Simulation summary

When a (1 0 0)-oriented Ag5AuZn6 surface in C2/m (d_slab = 6.8 Å) is calculated with r²SCAN (remark: doubtful: the k-mesh, or the interpolation on it, may be too coarse), the E_vac − EF is 4.62 eV.

When the point defect Rh_Mg (4-fold site) in Mg3Nb6O11 in P-3m1 (on 1 of 6 sublattice sites) is calculated with PBEsol, the substitution energy is 6.48 eV.

When a (1 0 0)-oriented Br5Cs2MoO surface in I4mm (d_slab = 15.0 Å) is calculated with r²SCAN, the ionization potential (IP) is 5.96 eV.

When 2H ε-gallium selenide is calculated with HSE06+D3(BJ), the calculated widest gap in the density of states around EF is 1.848 eV and the calculated E_LUMO − E_HOMO is 1.848 eV. Experiment gives it a band gap of 2.03 eV (300 K, quoted from Bube 1960).

We ran r²SCAN on the point defect Sc_Ta in 2H-tantalum diselenide (on 1 of 8 sublattice sites) (remark: doubtful: it includes the strain energy of another functional's geometry) and found that its substitution energy is -1.27 eV.

When CaNi4Sb2 in P42/mnm is calculated with r2SCAN-L, the density of states within about 0.4 eV of the Fermi energy is 0.887 states/eV per atom.

We ran PBEsol on a (1 1 0)-oriented AgNiSc2 surface in P4/mmm (d_slab = 9.0 Å) and found that its E_vac − EF is 3.45 eV.

When the (110) surface of Ta5W4Mo in P4/mmm (9.1 Å film) is calculated with PBEsol (remark: doubtful), the density of states within about 0.2 eV of the Fermi energy is 0.749 states/eV per atom.